DFT results

- GeSiS4 (I-4): PBE calculated energy band gap 2.22 eV
- LaNi$_2$P$_2$ (I4/mmm, no. 139), (100) surface plane, 8.0 Å film: r2SCAN calculated energy band gap 0.00 eV [lab value: bulk LaNi2P2 (I4/mmm): band gap 0 eV (a metal, no gap)]
- TaSiC$_2$ (R3m, no. 160), (11$\bar{2}$0) surface plane, 9.6 Å film: LDA calculated energy band gap 0.00 eV
- LaNi$_2$Si (R$\bar{3}$m, no. 166), (11$\bar{2}$0) surface plane, 6.0 Å film: r2SCAN calculated energy band gap 0.00 eV
- Pb$_3$S$_2$Se (I4/mmm, no. 139), (110) surface plane, 12.2 Å film: PBEsol calculated energy band gap 1.11 eV
- rutile (TiO$_2$): r2SCAN calculated energy band gap 2.21 eV [lab value: band gap 2.9 eV (rutile, indirect)]
- 3R-MoS2 (R3m): r2SCAN+rVV10 calculated energy band gap 0.85 eV
- ordered LiTa$_{0.5}$Nb$_{0.5}$O$_3$ (R3, no. 146): PBE calculated energy band gap 3.54 eV
- Mg3Zn2HgO6 (C2), (100) surface, 9.8 Å film: PBE0+D4 calculated energy band gap 3.54 eV
- ordered SnGePI$_{0.5}$Br$_{0.5}$, ultrathin sheet: PBEsol calculated energy band gap 0.91 eV
- β-Ge3N4 (P63/m), (0001) surface, 4.6 Å film: PBEsol calculated energy band gap 0.38 eV
- SrH$_2$, (111)-oriented slab, about 10 Å thick, with Br for the outermost H: PBE calculated energy band gap 2.09 eV
- Cu$_3$Al$_2$, (001)-oriented slab, about 10 Å thick ({103} on the underlying tetragonal axes), with Sn for the outermost Al: PBE calculated energy band gap 0.00 eV
- alpha-quartz GeO$_2$: r2SCAN calculated energy band gap 4.33 eV [lab value: band gap 6.6 eV (hexagonal, quartz type)]
- CoCu$_2$ (I4/mmm, no. 139), (001) surface plane, 16.5 Å film: PBE calculated energy band gap 0.00 eV
- β-NaFeO2-type MgSiN$_2$, (010) surface plane, 12.9 Å film: r2SCAN calculated energy band gap 3.53 eV [lab value: bulk MgSiN2 (Pna21): band gap 5.6 eV (X-ray emission and absorption)]
- ordered Ga$_{0.8}$Al$_{0.2}$As (Imm2, no. 44), (100) surface plane, 8.1 Å film: HSE06@PBE calculated energy band gap 1.64 eV [lab value: Ga0.8Al0.2As (alloy, F-43m): band gap 1.76 eV (film, low temperature, -400 mV bias, photocurrent onset)]
- ZnSnN2 (Pca21), (100) surface, 5.9 Å film: PBE calculated energy band gap 0.46 eV
- ordered In$_{0.5}$Ga$_{0.5}$S$_{0.5}$Se$_{0.5}$ (R3m, no. 160), ultrathin sheet, 3 layers: PBE+D3(BJ) calculated energy band gap 0.83 eV
- Ga$_3$SbAs$_2$ (P3m1, no. 156), (11$\bar{2}$0) surface plane, 10.4 Å film: HSEsol calculated energy band gap 1.24 eV
- α-SnS (Pnma), sheet, 1 layer: HSE06@PBE calculated energy band gap 2.08 eV [lab value: SnS (orthorhombic monolayer, Pnma): optical gap 1.4 eV (monolayer, UV-visible absorption)]
- SnSe$_2$ (I$\bar{4}$2d, no. 122), (110) surface plane, 17.8 Å film: HSE06@PBE calculated energy band gap 2.00 eV [lab value: bulk SnSe2 (P-3m1): band gap 1.05 eV (approximate value)]
- ZnSnAsP (Cc, no. 9): WC calculated energy band gap 0.27 eV
- karrooite (MgTi$_2$O$_5$) (Cmcm, no. 63): PBEsol calculated energy band gap 2.79 eV [lab value: band gap 3.6 eV (298 K)]
- ordered Cd$_{0.5}$Hg$_{0.5}$S (P3m1, no. 156), (11$\bar{2}$0) surface plane, 4.2 Å film: PW91 calculated energy band gap 2.14 eV
- Pb2FeTaO6 (Fm-3m): r2SCAN (remark: not the ground state) calculated energy band gap 1.16 eV
- Ca$_2$SnHfO$_6$ (P4mm, no. 99): B3LYP calculated energy band gap 5.35 eV
- PdF$_4$ (I4$_1$md, no. 109): PBE calculated energy band gap 0.58 eV
- wurtzite Si$_{0.5}$Ge$_{0.5}$: r2SCAN calculated energy band gap 0.66 eV [lab value: Si0.5Ge0.5 (alloy, amorphous): optical gap 1.43 eV (film, hydrogenated a-Si,Ge:H, about 50 at.% Ge, magnetron sputtered, Tauc plot)]
- InGa$_2$P$_2$As, (100)-oriented slab, about 8 Å thick (on the ordered crystal's own axes), with Sb for the outermost As: SCAN calculated energy band gap 1.36 eV
- NiTe (R$\bar{3}$m, no. 166), ultrathin sheet, 2 layers: PBE+D3(BJ) calculated energy band gap 0.00 eV
- wurtzite CuCl (P6$_3$mc, no. 186): PBE calculated energy band gap 0.56 eV [lab value: CuCl (F-43m): band gap 3.4 eV (4 K)]